Simulation summary

1. Cs2RbBiF6 in Fm-3m: PBE0 computed band gap 6.79 eV
2. zincblende gallium arsenide, shear strain of +3% between the [110] and [001] directions: HSE06@PBE computed band gap 1.12 eV; vs measured: unstrained GaAs (F-43m): band gap 1.42 eV (298 K, direct)
3. Zn3STe2 in P3m1, no. 156: GW (G₀W₀@PBE) computed band gap 0.97 eV
4. MoSSe in P3m1, no. 156: GLLB-SC computed band gap 0.48 eV; vs measured: MoSSe (P3m1): band gap 1.96 eV (film, 1 layer, 13 K, scanning tunnelling spectroscopy)